Calculated properties

scheelite-type lead(II) molybdate
functional: DFT (PBEsol)
lowest q = 0 optical phonon frequency ν$_{opt}$ (minus sign if imaginary): 62.73 cm-1
average lattice thermal conductivity at 300 K: 1.347 W m⁻¹ K⁻¹
300 K lattice thermal conductivity (LTC) transverse to the c axis: 1.412 W m⁻¹ K⁻¹
c-axis lattice thermal conductivity at 300 K: 1.219 W m⁻¹ K⁻¹
direction-averaged lattice contribution to the thermal conductivity at 300 K with every element isotopically pure: 1.351 W m⁻¹ K⁻¹
expt.: thermal conductivity 1.5 W/(m K) (same along a and c), thermal conductivity 1.5 W/(m K) (295 K, quoted from Pinnow et al.), thermal conductivity 1.5 W/(m K) (along c)

Ba2LaTaSe6 [R-3]
functional: DFT (r2SCAN)
lowest q = 0 optical phonon frequency ν$_{opt}$ (minus sign if imaginary): 33.89 cm-1

tetragonal rubidium sodium lithium telluride RbNaLi$_{2}$Te$_{2}$ [P4mm, no. 99]
functional: DFT (PBEsol)
lowest q = 0 optical phonon frequency ν$_{opt}$ (minus sign if imaginary): 61.00 cm-1
mean clamped-ion dielectric constant: 4.764
mean long-wavelength refractive index: 2.183

tetragonal Zr-Al-Sn compound Zr$_{6}$AlSn [P4/mmm, no. 123]
functional: DFT (PBEsol)
lowest q = 0 optical phonon frequency ν$_{opt}$ (minus sign if imaginary): 108.1 cm-1
ab-plane electron-phonon resistivity at 300 K: 60.61 μΩ·cm
phonon-limited electrical resistivity ρ$_{c}$ at 300 K: 61.83 μΩ·cm
electron-phonon coupling strength λ: 0.755
electron MFP at 300 K: 2.973 nm

rhombohedral CaHOF [R3m, no. 160], (0001)-plane biaxial strain: +1.6%, cell clamped out of plane
functional: r²SCAN+D4
lowest q = 0 optical phonon frequency ν$_{opt}$ (minus sign if imaginary): 235.3 cm-1
mean clamped-ion dielectric constant: 2.159
mean long-wavelength refractive index: 1.469
Δn (n$_{e}$ − n$_{o}$): -0.058

hexagonal Sr-Pd-Ag compound SrPdAg$_{4}$ [P$\bar{6}$m2, no. 187]
functional: DFT (PBEsol)
lowest q = 0 optical phonon frequency ν$_{opt}$ (minus sign if imaginary): 58.38 cm-1

Lu2Hf2O5Se2 [I4/mmm]
functional: MACE-MPA-0 (machine-learned potential)
lowest q = 0 optical phonon frequency ν$_{opt}$ (minus sign if imaginary): 44.14 cm-1

trigonal Mg$_{2}$Zn$_{2}$SSe$_{3}$ [P3m1, no. 156], [11$\bar{2}$0] axis strained by +2%, remaining dimensions unchanged
functional: DFT (PBEsol)
lowest q = 0 optical phonon frequency ν$_{opt}$ (minus sign if imaginary): 37.47 cm-1
mean clamped-ion dielectric constant: 5.786
mean long-wavelength refractive index: 2.405